PBE gives monoclinic GaBSb2 (Cm, #8) an electronic density of states near the Fermi level (within about 0.2 eV) of 0.386 states/eV per atom.
PBE gives orthorhombic Si3GeSn2 (F222, #22) an electronic density of states near the Fermi level (within about 0.2 eV) of 0.425 states/eV per atom.
PBE predicts that monoclinic Mo2W3 (C2/m, #12) has an electronic density of states near the Fermi level (within about 0.2 eV) of 0.533 states/eV per atom.
PBE predicts that monoclinic Pt3IrSi4 (Pm, #6) (-2% uniaxial strain along [001]) has an electronic density of states near the Fermi level (within about 0.2 eV) of 0.236 states/eV per atom, a strain energy Es of 4.134 meV/atom and a uniaxial tensile stress (negative in compression) of -4.313 GPa.
PBEsol predicts that orthorhombic VTi3Si4 (Pmmm, #47) has an electronic density of states near the Fermi level (within about 0.2 eV) of 0.623 states/eV per atom.
vdW-DF-cx predicts that tetragonal NbZrSr2O6 (P4/mmm, #123) has an electronic density of states near the Fermi level (within about 0.2 eV) of 0.213 states/eV per atom.
Measurements on unstrained Co5La (P6/mmm) find an ordered moment of 1.76 μB (for Co, 293 K, time-of-flight neutron powder diffraction). LDA predicts that CaCu5-type Co5La (P6/mmm, #191) (-2% biaxial strain in the (0001) plane) has an electronic density of states near the Fermi level (within about 0.2 eV) of 1.691 states/eV per atom, a spin polarization around the Fermi energy of -75.28 % and a largest local magnetic moment (spin contribution) of 1.420 μB.
PBE predicts that monoclinic PdPtTi2Si4 (Pm, #6) (+2% uniaxial strain along [010], other dimensions held) has an electronic density of states near the Fermi level (within about 0.2 eV) of 0.448 states/eV per atom, a strain energy Es of 3.100 meV/atom and a uniaxial tensile stress (negative in compression) of 3.496 GPa.
PBE gives rock-salt indium nitride (at 6 GPa) an electronic density of states near the Fermi level (within about 0.2 eV) of 0.012 states/eV per atom.
PBEsol gives cubic Ti3Sb (Pm-3n, #223) an electronic density of states near the Fermi level (within about 0.2 eV) of 1.709 states/eV per atom.
r2SCAN+D3(BJ) predicts that tetragonal SbGaP2 (P-4m2, #115) has an electronic density of states near the Fermi level (within about 0.2 eV) of 0.414 states/eV per atom and an average Fermi velocity of 5.379 10⁵ m/s.
PBE gives tetragonal Tl3AuNa4 (P-4m2, #115) an electronic density of states near the Fermi level (within about 0.2 eV) of 0.373 states/eV per atom.
PBE predicts that orthorhombic MoWNb2 (Pmm2, #25) (at 8 GPa) has an electronic density of states near the Fermi level (within about 0.2 eV) of 0.586 states/eV per atom.
PBEsol gives rhombohedral AlMg (R-3m, #166) (on the lattice of InAl) (remark: doubtful: the k-mesh, or the interpolation on it, may be too coarse) an electronic density of states near the Fermi level (within about 0.2 eV) of 0.426 states/eV per atom and an average Fermi velocity of 11.74 10⁵ m/s.
LDA predicts that hexagonal PtS2 (platinum disulfide) (P63/mmc, #194) has an electronic density of states near the Fermi level (within about 0.2 eV) of 0.555 states/eV per atom and a relative energy (octahedral 1T polymorph taken as zero) of 553.6 meV/atom.
SCAN gives CoAg (P4/mmm) (on the lattice of CoPt) an electronic density of states near the Fermi level (within about 0.2 eV) of 0.397 states/eV per atom, a spin polarization around the Fermi energy of -42.51 % and a largest local magnetic moment (spin contribution) of 1.954 μB.